According to HSEsol, MgTiO₃ (space group P4mm) (at a pressure of 15 GPa) has a calculated Eg of 4.22 eV. When MgTiO3 (geikielite, R-3) at ambient pressure is measured, the band gap is 3.7 eV.

At the GGA-PBEsol level, ZrO₂ (space group Pbcn) (lattice parameters set to TiO₂ values) (remark: doubtful) shows a calculated Eg of 3.82 eV. In the lab, unstrained ZrO2 (phase not stated) shows a band gap of 5.8 eV (indirect).

At the r²SCAN level, W₂B (space group Pbcn) (lattice parameters set to W₂C values) shows a calculated Eg of 0.00 eV. Measurements on unstrained W2B (I4/mcm) find a band gap of 0 eV (a metal, no gap).

According to GGA-PBE, a sheet of HfSeTe (on the lattice of WSeTe) has a calculated Eg of 0.00 eV.

At the LDA level, InGaSeTe (space group P-6m2) (+1% biaxial strain in the (0001) plane) shows a calculated Eg of 0.00 eV.

At the r2SCAN+D3(BJ) level, TiSiO4 (space group P2) (-3% uniaxial strain along [001]) shows a calculated Eg of 4.55 eV.

At the r²SCAN level, CrMo₂N₃ (space group P3̄m1) (lattice parameters set to WMo₂N₃ values) (remark: doubtful) shows a calculated Eg of 0.00 eV.

According to PBEsol0, YScBN₃ (space group Imm2) has a calculated Eg of 2.46 eV.